Crystal; Space group; System; Functional; Remark; Result; measured
KNbS3; Amm2; -; SevenNet-0 (machine-learned potential); doubtful: it relaxed to a cell whose proportions differ from the given one's by over 8%; E_f -0.99 eV per atom; -
CaAuZn2Si; I4mm; -1.2% uniaxial strain along [100]; r2SCAN+SOC; -; "near-Fermi-level density of states (DOS, window half-width ≈ 0.2 eV) 0.296 states/eV per atom; E_strained − E_unstrained 1.055 meV/atom; uniaxial stress (tension positive) -1.465 GPa"; -
MgTi4SnC2; P-6m2; -; HSE06 hybrid DFT; -; computed E_g 0.00 eV; -
B3As2Sb; I-4m2; +2.25% shear strain between [001] and [110]; r2SCAN meta-GGA; without LO-TO splitting; ω_max(Γ) 697 cm-1; -
LaIrRh; Imma; -; MACE-MPA-0 (machine-learned potential); -; lowest zone-center optical phonon frequency (negative if imaginary) 73.31 cm-1; -
Cs2ZnSiTe4; I-42m; -; DFT (PBEsol); -; electron effective mass m* 0.39 m_0; -
ZrAuCuSn; Pmmm; -; DFT (PBEsol); -; ρ(300 K) 26.0 μΩ cm; -
ordered Ga2Te0.5Se2.5; P1; -; r2SCAN meta-GGA; -; "harmonic average of the effective mass of holes over crystal directions 0.347 m_0; highest Γ-point phonon frequency of the simulation cell 274.4 cm-1; mixing energy relative to Ga2Se3 and Ga2Te3 in the Cc structure 14.41 meV/atom"; -
Sr2Nb2O7; C2/m; on the lattice of Ca2Nb2O7; CAM-B3LYP; -; computed minimum vertical band gap 9.030 eV; unstrained Sr2Nb2O7 (layered perovskite, Cmc21): band gap 3.9 eV
MnCo3; Pm-3m; -; LAK; -; total magnetic moment per atom 2.36 Bohr magnetons per atom; Co0.75Mn0.25 (alloy, Fm-3m): saturation moment per atom 0.5 μB (magnetisation)
PtS; P42/mmc; +2% uniaxial strain along [100], other dimensions held; rVV10; -; "E_strained − E_unstrained 4.360 meV/atom; uniaxial stress (tension positive) 3.574 GPa"; -
ScAgSe2; P-42_1m; -; PET-OMat-S (machine-learned potential); -; "Hill shear modulus 27.64 GPa; E_VRH 71.38 GPa; elastic modulus C11 87.29 GPa; elastic modulus C12 37.95 GPa; elastic modulus C13 45.98 GPa; elastic modulus C33 77.80 GPa"; -
Sr2NiCuAs2; P-6m2; -; SevenNet-l3i5 (machine-learned potential); -; lowest zone-center optical phonon frequency (negative if imaginary) 64.51 cm-1; -
LaCO; C2/m; -; DFT (PBEsol); -; average volume per atom 16.8 Å³ per atom; -
Nb4Se3S; P-6m2; at 5 GPa; HSE12s+SOC; -; average volume per atom 16.5 Å³ per atom; -
IrSiS; P21/c; -; r2SCAN meta-GGA; doubtful; electron effective mass m* 1.12 m_0; -
hexagonal YSi2; -; -0.8% uniaxial strain along [0001]; DFT (PBEsol); -; lowest zone-center optical phonon frequency (negative if imaginary) 146.3 cm-1; -
Li4Ag3AuS4; C2/m; -; r2SCAN meta-GGA; -; "orientationally averaged electronic relative permittivity ε_r,∞ 5.394; zero-frequency electronic refractive index (directional average) 2.322"; -
ordered Cd0.25Zn0.75Se0.5Te0.5; R3m; +2.25% uniaxial strain along [11-20], other dimensions held; r2SCAN meta-GGA; -; lowest zone-center optical phonon frequency (negative if imaginary) 29.36 cm-1; -
ordered Ga1.5Al0.5NAs; Cm; -; DFT (PBEsol); -; near-Fermi-level density of states (DOS, window half-width ≈ 0.2 eV) 0.134 states/eV per atom; -
Rb3CrO3F3; R3; -; mBJ; -; computed E_g 3.20 eV; -
ordered Si0.25Ge0.75O2; P-4; +2.4% biaxial strain in the (001) plane; HSE06 hybrid DFT; -; "lattice parameter along the a axis 5.181 Å; length of lattice vector c 7.429 Å; theoretical density 3.115 g cm⁻³; mean distance to the closest neighbouring atom 1.689 Å; min. Si–1NN distance 1.623 Å; maximum distance from Si to its first-shell neighbors 1.623 Å"; -
Rb2AuCuSe2; C2/m; on the lattice of Cs2AuCuSe2; r2SCAN meta-GGA; -; "mean distance to the closest neighbouring atom 2.779 Å; ⟨d⟩ from the Rb site to its 9 NNs 3.789 Å"; -
Ir6SiGe; I-42m; -; rSCAN; -; E_f -0.25 eV per atom; -
In2BC2; I4/mmm; -; optB88-vdW; -; average volume per atom 14.1 Å³ per atom; -
Hf2ZrSiO8; I-4; -; DFT-LDA; doubtful: it includes the strain energy of another functional's geometry; E_f -3.72 eV per atom; -
TiRh2Al3; P4/mmm; -; rSCAN; -; near-Fermi-level density of states (DOS, window half-width ≈ 0.2 eV) 0.401 states/eV per atom; -
AlNb4; I4/m; -; PET-MAD-S 1.6 (machine-learned potential); -; average volume per atom 17.8 Å³ per atom; -
YSc2InN4; P-42m; -; PET-MAD-S 1.6 (machine-learned potential); -; "polycrystalline shear wave velocity 2.982 km/s; θ_D^el 398.6 K"; -
NiRe2O8; P-3m1; -; r2SCAN+rVV10; -; "harmonic average of the effective mass of holes over crystal directions 3.390 m_0; largest on-site spin moment 1.707 μ_B"; -
Nb2Ta2CN3; P3m1; -; PET-MAD-S 1.6 (machine-learned potential); -; bulk modulus 266 GPa; -
ordered Cd0.6Zn0.4Se0.4Te0.6; R3m; -; DFT (PBEsol); -; computed E_g 0.32 eV; -